## RbLu2F7 in C2/m
r2SCAN+rVV10 results
volume: 12.8 A^3/atom

## H2 Mn1 O10 P2 Tl2 in P21/c
r2SCAN+U results
volume: 12.1 A^3/atom

## C4 I5 Y8 in P2/m
r2SCAN+rVV10 results
volume: 25.5 A^3/atom

## B1 C3 Sc1 in Pmc21
DFT-PBE results
volume: 8.9 A^3/atom

## Li1 Ni1 O4 P1 in Pc
r2SCAN+U results
volume: 11.6 A^3/atom
observed: Li1 Ni1 O4 P1 (Pnma): volume 9.81 Å³/atom (diffraction)

## PdSnS in P213
DFT-PBE results
volume: 20.0 A^3/atom

## Ag1 Au1 Cl6 Cs2 in P4/mbm
r2SCAN+rVV10 results
volume: 32.8 A^3/atom
observed: Ag1 Au1 Cl6 Cs2 (Fm-3m): volume 28.53 Å³/atom (diffraction)

## Li2SrSiS4 in I-42m
DFT-r2SCAN results
volume: 20.5 A^3/atom

## MnI2·2H2O in I-4m2
r2SCAN+rVV10 results
volume: 16.6 A^3/atom

## B1 Cr1 Ni1 in Cmcm, ISPIN = 1
DFT-r2SCAN results
volume: 9.0 A^3/atom

## Ag4 F1 Ni1 O2 in C2/m
DFT-PBEsol results
volume: 12.7 A^3/atom

## Hf2NbTe2 in I4/mmm
r2SCAN+D4 results
volume: 24.4 A^3/atom